Simulation summary

According to PBEsol, Sc₄As₃Se (space group Pm3̄m, No. 221) has a Poisson's ratio (Hill average) of 0.238, a longitudinal speed of sound in a polycrystal of 5.851 km/s, a transverse speed of sound in a polycrystal of 3.432 km/s and an elastic Debye temperature of 418.9 K.

According to HSE06, gallium vanadate (GaVO₄) (space group I4̄, No. 82) (remark: doubtful: two programs disagree under PBEsol) has a lattice constant a of 5.564 Å.

According to r²SCAN, K₄TlF₅ (space group I4, No. 79) (lattice parameters set to Rb₄TlF₅ values) has a lowest optical phonon at the zone centre (negative if imaginary) of 35.13 cm⁻¹, a mean electronic relative permittivity of 2.169, a long-wavelength refractive index (mean over directions) of 1.473 and a birefringence (extraordinary less ordinary index) of 0.013.

At the PBEsol level, YGaCO (space group R3̄m, No. 166) (lattice parameters set to ScGaCO values) (remark: without LO-TO splitting) shows a top optical phonon of 756 cm-1.

According to r²SCAN, Ca₂CuS₃ (space group Immm, No. 71) has a volume of 20.9 Å³/atom.

According to LAK, L10 MnPd has a net moment of 0.00 μB/atom.

At the r²SCAN level, MgCd2Ge3As6 (space group C2) shows a mean distance from Cd to its 4 nearest neighbours of 2.615 Å.

At the PBEsol level, B₄PAs₂Sb (space group Pmm2, No. 25) shows a mean electron mass of 0.30 m_e.

At the r²SCAN level, ordered KNaSe₀.₅Te₀.₅ (space group P4mm, No. 99) (remark: doubtful) shows a hole mass (harmonic mean over directions) of 0.878 m_e.

At the r²SCAN level, Ca3MgO (space group Pm-3m) (on the lattice of Ba3MgO) shows a mean distance to the nearest neighbour of 3.029 Å and a mean distance from the Ca site to its 2 nearest neighbours of 2.797 Å.

According to r²SCAN+SOC, Nb6AlIn2C3 (space group Cm) (remark: doubtful: it includes the strain energy of another functional's geometry) has an energy of mixing from Nb2InC and Nb2AlC in the R3m structure of 10.10 meV/atom.

According to PBEsol, CaHg₃F₈ (space group Pm3̄m, No. 221) (remark: doubtful) has a hole mass (harmonic mean over directions) of 2.476 m_e.

At the PBEsol level, MnAlF₅ (space group Immm, No. 71) (+0.8% (100) biaxial strain) shows a volume of 12.3 Å³/atom. As measured, unstrained MnAlF5 (Cmcm) has a volume of 12.03 Å³/atom (diffraction).

According to WC, Mg3CdO4 (space group P3m1) has a hole mass (harmonic mean over directions) of 1.058 m_e.

According to PBEsol, GeMg₄SeTe₄ (space group I4/mmm, No. 139) (pressurized to 4 GPa) has a volume of 23.3 Å³/atom.

According to HSE06, MgCo₂P₂ (space group I4/mmm, No. 139) has an energy of formation of -0.43 eV/atom.

At the PBEsol level, rhombohedral barium titanate (-1.6% (112̄0) biaxial strain) shows an energy relative to the unstrained cell of 5.911 meV/atom and a mean in-plane stress, positive in tension of -4.869 GPa.

According to r²SCAN, TiV2SiC4 (space group Pmm2) has a density of 4.076 g/cm³, a mean distance to the nearest neighbour of 1.919 Å, a lattice constant a of 3.155 Å, a lattice constant b of 6.503 Å, a lattice constant c of 4.486 Å and a mean distance from Si to its 4 nearest neighbours of 1.892 Å.

At the HSE06 level, MgZn₂Se₃ (space group P3m1, No. 156) shows a calculated smallest direct gap of 2.638 eV.

According to rev-vdW-DF2, HfPt₂S₄Se₂ (space group P3̄m1, No. 164) has a calculated band gap of 0.36 eV.

According to PBEsol, TaTiSi₂As₂ (space group P4mm, No. 99) has a density of states within about 0.2 eV of the Fermi level of 0.267 states/eV per atom, a shear modulus (Hill average) of 109.6 GPa, a Young's modulus (Hill average) of 266.1 GPa, an elastic constant C11 of 281.6 GPa, an elastic constant C12 of 96.83 GPa and an elastic constant C13 of 78.90 GPa.

According to r²SCAN, cubic spinel zinc gallate (-1.5% [111] uniaxial strain) has a lowest optical phonon at the zone centre (negative if imaginary) of 131.7 cm⁻¹, a mean electronic relative permittivity of 3.834, a long-wavelength refractive index (mean over directions) of 1.958 and a birefringence (extraordinary less ordinary index) of -0.014. In the lab, unstrained ZnGa2O4 (Fd-3m) shows an electronic permittivity of 3.78 (single crystal, infrared ellipsometry). In the lab, unstrained ZnGa2O4 (spinel, Fd-3m) shows a refractive index of 1.948 (single crystal, at 600 nm, ellipsometry).

At the HSE06 level, Ag₂ZnHfTe₄ (space group I4̄, No. 82) shows a mean electron mass of 0.46 m_e.

At the PBEsol+D3(BJ)-ATM level, CsRbTe (space group P4/nmm, No. 129) (-3% (001) biaxial strain) shows a static permittivity of 5.6.